When C4H21NO6 (P21/m) is calculated with r²SCAN+rVV10, the average volume per atom is 7.5 Å^3/atom. In the lab, it shows a volume of 8.33 Å³/atom (150 K, diffraction).
We ran r2SCAN on Ca3Au2In (P4/mmm) and found that its colour parameter L* is 77, its redness (a*) is 6, its b* value is 8 and its CIELAB chroma is 10.